First-principles data

PET-MAD-S 1.6 (machine-learned potential) run on CaAl2C2 (space group P-3m1) finished: bulk modulus = 124 GPa
r2SCAN+D3(BJ) run on Cu₂NS₈Sb (space group No. 5) finished: lowest optical phonon at the zone centre (negative if imaginary) = 39.98 cm⁻¹
r2SCAN meta-GGA run on rhombohedral beta-CCuNS finished: volume = 17 Å³/atom; vs experiment: CCuNS (Pbca): volume = 16.53 Å³/atom (diffraction)
PET-OMat-S (machine-learned potential) run on BeHgMnSe₃ (space group No. 44) (remark: not the ground state) finished: formation energy = -0.4 eV/atom